DFT results

| Compound | Space group | System | observed | Theory | Remark | Result |
|---|---|---|---|---|---|---|
| tetragonal Cu2InAlSe4 | I-4 | - | - | strained cells' levels (r2SCAN, without spin-orbit coupling) | - | electrons' deformation potential 5.3 eV |
| MgCoZn | Imma | - | - | DFT (PBEsol) | - | mean spin polarisation of a current that phonons alone scatter 57 %; largest spin polarisation along any direction of a current that phonons alone scatter 61 %; size of the mean spin polarisation of a current that phonons alone scatter 57 %; phonon-limited resistivity at 300 K along the best direction 8.16 μΩ cm |
| Mg3Ag6Zn | P4mm | - | - | DFT (r2SCAN) | - | shear modulus 27 GPa; Young's modulus 72 GPa |
| rhombohedral Fe4CoAl2 | R-3m | - | - | DFT (r2SCAN) | - | formation energy -0.20 eV per atom |
| wurtzite MgS | - | - | MgS (Fm-3m): highest zone-centre phonon = 240 cm⁻¹ (infrared spectroscopy) | DFT (r2SCAN) | without LO-TO splitting | highest zone-center phonon frequency 342 cm⁻¹ |
| BaSiP2 | C2/c | - | - | DFT (r2SCAN) | - | bulk modulus 58 GPa |
| orthorhombic ErYAl2O6 | Pmc21 | - | - | Boltzmann equation in r2SCAN | - | share of the lattice thermal conductivity that is tunnelling between modes at 300 K by the Boltzmann equation in r2SCAN 6.41 %; ratio of the best direction's lattice thermal conductivity to the worst's at 300 K by the Boltzmann equation in r2SCAN 1.17; lattice thermal conductivity in its worst direction at 300 K by the Boltzmann equation in r2SCAN 8.46 W/(m K); mean width of the phonons, as a share of their frequency, at 300 K by the Boltzmann equation in r2SCAN 1.52 %; mean lattice thermal conductivity in r2SCAN at 300 K 9.26 W/(m K) |
| trigonal Ni9SiSb2 | P-3m1 | - | - | DFT (r2SCAN) | - | ratio of the second-greatest to the greatest of the three principal plasma energies 1; share of sunlight that a flat surface absorbs 39 %; transmittance of daylight through a film 10 nm thick 24.8 %; plasmonic quality −ε1/ε2 at 555 nm 0.50; reflectance at 555 nm 62 %; contrast of the reflectance between polarisations at 555 nm 0 points |
| tetragonal Zn2GeS4 | I-42m | - | - | TASK | - | calculated excess of the least direct gap over the band gap in TASK 0.20 eV |
| tetragonal HfZnAl2 | P4/mmm | - | - | r2SCAN+rVV10 | - | density 7.62 g/cm³; energy above competing phases -11 meV/atom; cohesive energy 4.39 eV/atom; states at Fermi level 0.24 per eV per atom |
| wurtz-stannite AgCd2GaS4 | - | - | - | ensemble Monte Carlo (on r2SCAN's valleys corrected by HSE06) | - | fall of the electrons' velocity between the field of its maximum and twice that field 35 %; maximum drift velocity of electrons 1.933 10⁷ cm/s; field at which electrons reach 90% of their maximum velocity 44 kV/cm; electron mobility along the field by Monte Carlo 530 cm²/(V s); field at the electrons' peak velocity 57 kV/cm; mean energy of electrons at 100 kV/cm 1.003 eV |
| filled skutterudite CaOs4Sb12 | Im-3 | - | - | r2SCAN, from the Fermi surface | - | mean plasma frequency 2.08 eV |
| cubic Ag2ZnGa | Fm-3m | - | - | DFT (r2SCAN) | - | volume 16.1 Å³ per atom |
| monoclinic Hf2TiC2 | C2/m | (010)-oriented surface | - | DFT (r2SCAN) | - | work function 3.66 eV |
| cubic Li2PdGe | F-43m | - | - | r2SCAN+rVV10 | - | density 5.93 g/cm³; energy above competing phases -14 meV/atom; cohesive energy 3.47 eV/atom; states at Fermi level 0.33 per eV per atom |
| tetragonal Ba2ZnN2 | I4/mmm | - | - | HSE06, on the structure from B3LYP, of the electrons alone, at long wavelengths | - | refractive index in HSE06 2.358; birefringence in HSE06 0.463 |